Formula	Space group	Method	Result	experimental value
CaC2-III	-	DFT-PBEsol	lattice constant a 7.061 Å; lattice constant b 3.774 Å; lattice constant c 7.348 Å; density 2.272 g/cm³; mean distance to the nearest neighbour 1.686 Å; β of the conventional cell 106.9 °	a = 7.226, b = 3.853, c = 7.376 Å (X-ray powder diffraction refinement, on the paper's own axes), density = 2.17 g/cm³ (III, X-ray density)
Rb2NaRhH6	P-3m1	rev-vdW-DF2	electron effective mass 0.94 electron masses	-
Pb2HfTiO6	Imm2	DFT-r2SCAN	computed smallest direct gap 2.410 eV	-
Li2HgBr4	P-42m	DSH	computed smallest direct gap 4.816 eV	-